Simulation summary

With HSE06, we obtain for Y4Ti3SnO14 in R-3m a calculated minimum direct energy gap of 4.79 eV. Calculations on Mo$_{13}$O$_{33}$ in C2 with HSE06 yield a ρ$_{calc}$ of 4.92 g/cm3. Calculations on Sr$_4$Nb$_5$O$_{15}$ in C2/m with r2SCAN, from the Fermi surface yield an average Drude plasma frequency of 3.67 eV. With r2SCAN+rVV10, we obtain for CaHg$_2$Te$_3$ in Cc a shear modulus μ of 6 GPa and a Young's modulus E of 18 GPa. With r²SCAN, we obtain for Hf$_6$PtAl$_2$ in P-62m a net spin moment of 0.00 μB/atom. Calculations on Ni$_3$PtSi$_4$ in P2$_1$/m with r²SCAN yield a phonon-limited resistivity at 300 K along the most conductive direction (r2SCAN) of 14.04 μΩ·cm. With r²SCAN, we obtain for Ba2LuIrO6 in Fm-3m a net spin moment of 0.20 μB/atom. Calculations on CaTaN$_2$ in R-3m with PBEsol, quasi-harmonic to first order yield a PBEsol coefficient of linear thermal expansion (CLTE) at 300 K, averaged over the three axes of 8.7 ppm/K, a linear thermal expansivity α averaged from 300 K to 1000 K using the PBEsol functional of 10.1 ppm/K, a PBEsol Grüneisen parameter γ at 300 K of 1.94 and a PBEsol temperature derivative of pressure at constant volume at 300 K of 5.41 MPa/K. With r2SCAN+U, we obtain for Sc$_2$VO$_4$ in C2/m an enthalpy of formation of -3.37 eV per atom. Calculations on the (0001) face of Pt$_2$Te$_3$ in R-3m with LDA yield a work function of 4.73 eV. With HSE06, we obtain for La3GaO6 in Cmc21 a lattice thermal conductivity (LTC) along the highest-LTC direction, HSE06-BTE, 300 K of 3.56 W m-1 K-1. With r2SCAN+rVV10, we obtain for Dy$_6$FeTe$_2$ in P-62m a mean atomic volume of 26.2 Å3/atom. Measurements on it find a volume of 26.18 Å³/atom (diffraction). With derived from AMSET without the carriers' screening of phonons (r2SCAN's bands fitted to HSE06's, with spin-orbit coupling), and from the phonons' Boltzmann equation (r2SCAN), we obtain for ZnInAsSe in R3m a maximum n-type thermoelectric figure of merit at 900 K (κ$_L$ scaled from 300 K) of 0.214. With r2SCAN+U, we obtain for NiAsO$_3$ in P2$_1$/c a maximum local moment m$_{max}$ of 1.70 μB, a magnetisation μ$_{0M}$ of 0.00 T and an energy of the lowest non-ferromagnetic order relative to the ferromagnetic state of -12 meV per magnetic atom. Calculations on Be$_2$Si$_2$Bi$_3$P in C2 with r2SCAN+rVV10 yield a maximum acousto-optic figure of merit M$_2$ for longitudinal waves of 101.24 10⁻¹⁵ s³/kg, a maximum Brillouin figure of merit n⁷p²/(ρv) of 3051 10⁻⁹ m² s/kg, a dn_avg/dP of -24.12 10⁻³ per GPa and a stress-optical constant C$_{max}$ of 38.39 per TPa. Calculations on TaBSe in R-3m with r2SCAN+rVV10 yield a net spin moment of 0.00 μB/atom. With HSE06, we obtain for IrTaO4 in I41md a net spin moment of 0.00 μB/atom. With r²SCAN, we obtain for cubic Sc2O3 in Ia-3 a calculated VBM–CBM gap of 4.43 eV. In the lab, it shows an optical gap of 5.65 eV (polycrystal, Tauc analysis of the UV absorption edge). With Eliashberg theory (on r2SCAN's linear response, with PBEsol's spin-orbit correction), we obtain for Mg$_2$TaAlB$_8$ in P6/mmm a Sommerfeld coefficient γ (r2SCAN, SOC-corrected where applicable) of 6.77 mJ/(mol K²), a r2SCAN superconducting critical temperature from the anisotropic Eliashberg equations with any spin–orbit coupling (SOC) correction applied of 1.7 K, an EPC constant λ of 0.42, a T$_c$ from the isotropic Eliashberg equations using r2SCAN with any SOC correction applied of 0.9 K, a clean-limit London penetration depth (r2SCAN, with any spin-orbit correction) of 47 nm and a ξ$_0$ (clean limit, r2SCAN + any SOC correction) of 747 nm. Calculations on HfAl$_4$C$_4$ in P-3m1 with r²SCAN yield a net spin moment of 0.00 μB/atom. With strained cells' stresses (r2SCAN+rVV10), we obtain for Mg$_2$ZnAs$_2$ in P3m1 a longitudinal elastic constant supplied to AMSET of 108 GPa. Calculations on ZnBe$_3$Te$_4$ in P-43m with r2SCAN+rVV10 yield an enthalpy of formation of -0.46 eV per atom. Calculations on MnCuZnGa in Pmmm with r²SCAN yield a shear modulus μ of 63 GPa and a Young's modulus E of 158 GPa. Calculations on Zr3GeSi in Cmmm with r2SCAN+rVV10 yield a bulk modulus K of 137 GPa. Calculations on ScAl7N8 in Cm with r2SCAN+rVV10 yield a ρ$_{calc}$ of 3.32 g/cm3, a ΔE vs. competing phases of 88 meV atom⁻¹ and an energy of cohesion of 5.96 eV per atom. Calculations on KNbWO$_6$ in Ima2 with HSE06 yield a calculated minimum direct energy gap of 4.67 eV. Calculations on Zr$_3$GeO$_8$ in I-42m with PBE0 yield an optical dielectric constant of 4.47, a lowest zone-centre optical mode frequency of 130 cm-1 and a maximum zone-center phonon frequency with LO-TO splitting of 813 cm-1. With r2SCAN+rVV10, we obtain for CaBi$_2$Ta$_2$O$_9$ (calcium bismuth tantalate) in Cmc2$_1$ a bulk modulus K of 88 GPa. Calculations on RbNaO in P4/nmm with rev-vdW-DF2 yield a mean atomic volume of 18.0 Å3/atom. With Boltzmann equation in r2SCAN, with Li's mass set to 85.5, we obtain for Li2B2S5 in Cmcm (temperature: 300, mass of: Li, mass: 85.5) a relative coherence contribution to the lattice thermal conductivity at 300 K (BTE, r2SCAN, one element's mass changed) of 12.00 %, a 4-phonon to total scattering rate ratio τ$_{4ph}$⁻¹/τ$_{tot}$⁻¹ for heat-carrying modes with one element's mass rescaled (phonon BTE, r2SCAN, 300 K) of 16.0 %, a phonon mean free path at 50% cumulative lattice thermal conductivity at 300 K (BTE, r2SCAN, one element's mass changed) of 23.4 nm, a lattice thermal conductivity along the a axis at 300 K from the Boltzmann transport equation in r2SCAN with the atomic mass of one element changed of 1.24 W m-1 K-1, a κ$_l$,b (300 K, BTE, r2SCAN, mass substitution on one element) of 0.99 W m-1 K-1 and a r²SCAN Boltzmann transport lattice thermal conductivity κ$_{lat}$ along c at 300 K with an artificial mass for one element of 1.42 W m-1 K-1. Calculations on Cs$_2$RbAg$_3$P$_2$ in R-3m with Boltzmann equation in r2SCAN+rVV10 yield a coherence fraction κ$_C$/(κ$_P$ + κ$_C$) at 300 K from r2SCAN BTE calculations of 28.15 %, a κ$_L$,max/κ$_L$,min at 300 K (r2SCAN, BTE) of 1.18, a worst-direction phonon thermal conductivity k$_{ph}$ at 300 K (Boltzmann transport, r2SCAN) of 0.45 W m-1 K-1, an average phonon broadening relative to mode frequency at 300 K from the BTE with the r2SCAN functional of 6.46 % and a direction-averaged lattice contribution to the thermal conductivity at 300 K from Boltzmann transport theory at the r2SCAN level of 0.51 W m-1 K-1. With r²SCAN, we obtain for Ba$_5$Sb$_2$O$_2$ in Ima2 a net spin moment of 0.00 μB/atom.